* wurtzite BP (P63mc): DFT (PBEsol) (remark: without LO-TO splitting) highest zone-center phonon 808 cm⁻¹; vs experiment: BP (zinc blende, F-43m): highest zone-centre phonon = 794 cm⁻¹ (300 K, Raman scattering)
* SrCu2As2 (I4/mmm): DFT (LDA) density of states within about 0.2 eV of the Fermi level 0.388 states/eV per atom
* sulvanite-type Cu3TaTe4: DFT (PBEsol) bulk modulus 36 GPa
* LaZn (Pm-3m), in the LaCd lattice: DFT (LDA) density of states within about 0.2 eV of the Fermi level 1.126 states/eV per atom, mean Fermi velocity 3.788 10⁵ m/s
* IrCuAl2 (P4/mmm): r²SCAN+SOC volume 13.2 Å³ per atom
* cubic diamond (C): non-SCC DFTB (tight binding) volume 5.7 Å³ per atom; vs experiment: volume = 5.67 Å³/atom (diffraction)
* beta-PdCu: DFT (r2SCAN) mean Fermi velocity 4.318 10⁵ m/s, Drude plasma energy (mean over directions) 5.968 eV, resistivity times mean free path, ρλ (mean over directions) 9.934 10⁻¹⁶ Ω m²
* Zn2HgSSe2 (I-4m2): DFT (PBEsol) (remark: without LO-TO splitting) highest zone-center phonon 279 cm⁻¹